Computed values

Hf3S4Se2 (P3m1) was studied in HISS+SOC, where its calculated minimum vertical band gap equals 2.467 eV. CaAgRhH$_6$ (#216) (+1.5% uniaxial strain along [001], other dimensions held) was studied in LDA, where its calculated minimum vertical band gap equals 3.000 eV. ordered Cs$_{0.4}$Rb$_{0.6}$H (#12) was studied in DD-r2SCANH, where its calculated minimum vertical band gap equals 5.296 eV. Pb$_2$Zn$_3$S$_3$Se$_2$ (#160) was studied in vdW-DF3-opt2, where its calculated minimum vertical band gap equals 0.972 eV. ordered Ga$_{0.625}$Al$_{0.375}$Sb (#160) was studied in HLE16, where its calculated minimum vertical band gap equals 0.335 eV. Sr$_4$Bi$_2$O (#107) was studied in r2SCAN, where its calculated minimum vertical band gap equals 1.429 eV. ordered Sn$_{0.75}$Si$_{0.25}$O$_2$ (#115) (at 2.5 GPa) was studied in HSE06, where its calculated minimum vertical band gap equals 3.815 eV. ZnMoN$_2$ (#194) (+0.5% biaxial strain in the (0001) plane) was studied in HSE06, where its calculated minimum vertical band gap equals 2.361 eV. HgZn$_2$S$_3$ (#44) was studied in HSE06, where its calculated minimum vertical band gap equals 2.136 eV. B-type Y$_2$O$_3$ (+2.25% uniaxial strain along [100]) was studied in HSE06, where its calculated minimum vertical band gap equals 5.823 eV, its strain energy equals 2.934 meV atom⁻¹ and its uniaxial tensile stress (negative in compression) equals 3.070 GPa. Experimentally, unstrained Y2O3 (cubic, Ia-3) has a band gap of 5.6 eV. Within HSE06, Au1 N1 Sr2 (R-3m, rhombohedral) is found to have a calculated minimum vertical band gap of 1.215 eV. Within r2SCAN0, CsSiS3 (P-1) (+1.5% uniaxial strain along [100], other dimensions held) is found to have a calculated minimum vertical band gap of 4.447 eV. Within LDA, Ca$_2$AsPS$_6$ (#146) (+1% biaxial strain in the (0001) plane, other dimensions held) is found to have a calculated minimum vertical band gap of 2.230 eV. AgCd$_2$GaSe$_4$ (#121) was studied in rSCAN, where its calculated minimum vertical band gap equals 0.837 eV. When AgCd2GaSe4 (Pmn21) is measured, the band gap is 1.7 eV (293 K, optical absorption edge). Within r2SCAN, KAsF$_6$ (#148) (remark: doubtful: the cell may not be fully relaxed) is found to have a calculated minimum vertical band gap of 6.524 eV. NaCuSe (#63) (at 6 GPa) was studied in DD-PBE0, where its calculated minimum vertical band gap equals 2.971 eV. Within PBEsol, ordered In$_{0.6}$Al$_{0.4}$As (#119) is found to have a calculated minimum vertical band gap of 0.323 eV. HfSSe (#156) was studied in rev-vdW-DF2, where its calculated minimum vertical band gap equals 1.584 eV. Within MGGAC, MgHgSi2As3P (P1) is found to have a calculated minimum vertical band gap of 2.035 eV. Na$_3$H$_2$F (#71) (at 1.5 GPa) was studied in r2SCAN, where its calculated minimum vertical band gap equals 5.699 eV. MgScNO (#123) (at 7.5 GPa) was studied in HSEsol, where its calculated minimum vertical band gap equals 1.814 eV. CaSc$_2$B$_2$O$_7$ (#155) (at 2 GPa) was studied in HSE06, where its calculated minimum vertical band gap equals 6.360 eV. Within LDA (VWN), KNaAu2Te2 (Amm2, no. 38) is found to have a calculated minimum vertical band gap of 1.704 eV. Within r2SCAN, Ac$_2$O$_3$ (#164) is found to have a calculated minimum vertical band gap of 4.332 eV.